DFT results

HSE06 hybrid DFT run on MgCd2Hg2O5 (P1, triclinic) finished: cell volume per atom = 16 Å³/atom
DFT (PBEsol) run on Mg2SSe (P-4m2, tetragonal) finished: cell volume per atom = 25 Å³/atom
rVV10 run on PtAg2Cu4 (I4/mmm, tetragonal) finished: cell volume per atom = 16 Å³/atom
HSE06 hybrid DFT run on nickel carbodiimide (R-3m, rhombohedral), -4.5% biaxial strain in the (0001) plane finished: cell volume per atom = 9 Å³/atom; vs observed: unstrained NiCN2 (P63/mmc): volume 9.98 Å³/atom (293 K, diffraction)
optB88-vdW run on BaZrIr (P4/nmm, tetragonal) finished: cell volume per atom = 28 Å³/atom
DFT (PBEsol) run on NbMoV2C2 (P4mm, tetragonal) finished: cell volume per atom = 12 Å³/atom
PET-OMAD-S (machine-learned potential) run on Hg3Zn5S5Se3 (P3m1, trigonal), -1.2% biaxial strain in the (0001) plane finished: cell volume per atom = 22 Å³/atom
DFT (PBEsol) run on NaLiS2 (P-6m2, hexagonal) finished: cell volume per atom = 20 Å³/atom
WC run on CsAg2F3 (Immm, orthorhombic) finished: cell volume per atom = 18 Å³/atom
r²SCAN+SOC run on TlMgInCl6 (P312, trigonal) finished: cell volume per atom = 29 Å³/atom
AM05 run on ZnCdS2 (P-4m2, tetragonal) finished: cell volume per atom = 22 Å³/atom
DFT (PBEsol) run on MgSnO3 (Imma) finished: cell volume per atom = 11 Å³/atom